Computed values

When a neutral Mo vacancy (site 2 of 2) in WMoN2 in P3m1 (32-atom host supercell) is calculated with PBE, the density of states within about 0.4 eV of the Fermi level is 0.412 states/eV per atom.

When fcc Pd(111) surface (13.4 Å slab) is calculated with LDA (VWN), the density of states within about 0.2 eV of the Fermi level is 2.185 states/eV per atom.

When a nanosheet of B2CTe in P3m1 (layer count 1) is calculated with LDA (remark: doubtful), the work function is 3.31 eV.

We ran PBE on neutral F in an interstitial position in Y3AlN4 in P-43m (32-atom supercell, elemental reference states) (remark: doubtful: it includes the strain energy of another functional's geometry) and found that its formation energy is -4.12 eV.

We ran AM05 on TaW2Mo2N5 in P3m1 and found that its density of states within about 0.4 eV of the Fermi level is 0.475 states/eV per atom.

We ran MACE-MPA-0 (machine-learned potential) on Tl3Ag in Fm-3m and found that its bulk modulus is 30 GPa.

We ran PW91 on AlBN2(11-20) surface in P3m1 (5.7 Å slab) and found that its electron affinity is 2.75 eV.

When B2 MgLi(110) surface (14.5 Å slab) is calculated with PBEsol, the work function is 3.70 eV.

When Hf3ZrO8 in Amm2 is calculated with PBE, the lattice constant a is 3.609 Å, the lattice constant b is 7.216 Å and the lattice constant c is 10.54 Å.

We ran revPBE+D3(BJ) on a film with its surfaces parallel to the (010) planes of NaO2 (thickness of about 8 Å, with substitution of the outermost O by N) (remark: doubtful: the cell isn't fully relaxed) and found that its work function is 4.21 eV.

We ran PBE on Ti2HfCN2 in Imm2 and found that its density of states within about 0.4 eV of the Fermi level is 0.339 states/eV per atom.

When a film with its surfaces parallel to the (10-10) planes of TiCrSb2 (thickness of about 14 Å, with substitution of the outermost Sb by Bi) is calculated with LDA, the work function is 4.79 eV.

We ran PBEsol on a vanadium substitutional on Ti (3-fold site) in alpha-Ti3AlC2 (on 1 of 24 sublattice sites) and found that its substitution energy is 0.35 eV.

When a neutral native Ge interstitial in Ti5Ge3 in P63/mcm (32-atom host supercell) is calculated with PBE, the density of states within about 0.4 eV of the Fermi level is 0.673 states/eV per atom.

When MgZn5O6(10-10) surface in P31m (14.6 Å slab) is calculated with HSE06@PBE, the calculated band gap is 3.15 eV.

We ran PBE0@PBE on a film with its surfaces parallel to the (11-20) planes of AlN (with a thickness of about 8 Å) and found that its ionization potential is 6.95 eV.

When CdZn4S5(11-20) surface in R3m (5.8 Å slab) is calculated with PBE, the calculated band gap is 2.80 eV. In experiments on CdZn4S5 (alloy, F-43m), the band gap is 3.25 eV (film, 190 nm, optical absorption).

When 2H-ZnS(10-10) surface (6.6 Å slab) is calculated with PET-OMAD-S (machine-learned potential), the surface energy is 0.45 J/m2.

When Zn2SnSiN4 in Pc is calculated with PET-OMat-S (machine-learned potential), the volume is 12.2 Å³/atom.

We ran LDA on Ag7Cu6Al in Pm and found that its density of states within about 0.4 eV of the Fermi level is 0.285 states/eV per atom.

When BaSnF4 in P4/nmm is calculated with PBE+D3(BJ), the lattice constant a is 4.395 Å, the density is 5.250 g/cm³ and the mean distance to the nearest neighbour is 2.343 Å. As measured, BaSnF4 (P4/nmm) has a = 4.344, c = 11.232 Å (tetragonal, powder, precipitated and leached in water, crystallites about 14 by 46 nm, X-ray diffraction) and a density of 5.15 g/cm³ (tetragonal, X-ray density).

When Ti3HfCN3 in R3m is calculated with optB88-vdW, the density of states within about 0.4 eV of the Fermi level is 0.365 states/eV per atom.

When CsGa3 in I-4m2 is calculated with PBEsol (remark: doubtful: it includes the strain energy of another functional's geometry), the formation energy is -0.24 eV/atom.

When BiSbS3 in C2/m is calculated with HSE06, the calculated band gap is 1.62 eV.

When MnAl(110) surface in P4/mmm (3.9 Å slab) is calculated with LDA, the work function is 4.57 eV.

When GeSn2SiO8 in P3 is calculated with LAK, the electron effective mass is 0.49 m_e.

When Ag2BrI(11-20) surface in R3m (8.9 Å slab) is calculated with RPBE+D3, the electron affinity is 3.89 eV.

We ran r²SCAN on Ga3AsSb2(010) surface in Imm2 (19.0 Å slab) and found that its electron affinity is 4.18 eV.

When Sr2HfZrO6 in Pmna is calculated with PBEsol, the calculated band gap is 3.68 eV.

We ran rigid-ion Morse (force field) on α-cristobalite SiO2 in P41212 and found that its volume is 13.3 Å³/atom. In experiments on it, the volume is 14.35 Å³/atom (diffraction).

When TiSi3C4(11-20) surface in P3m1 (7.8 Å slab) is calculated with HSE06, the calculated band gap is 1.52 eV.

We ran PBE on a neutral native S interstitial in Cd4S3Se in P3m1 (32-atom supercell, elemental reference states) and found that its formation energy is 1.54 eV.